{"formula": "Ta2MoN3", "sg": "R32", "xc": "HSE06", "theoretical band-gap energy [eV]": 0.0}
{"formula": "Ga2AlN3", "sg": "I-4m2", "xc": "evGW@r2SCAN", "theoretical minimum direct band gap [eV]": 4.404, "experiment": "Ga2AlN3 (alloy, P63mc): band gap = 4.09 eV (film, photoluminescence peak)"}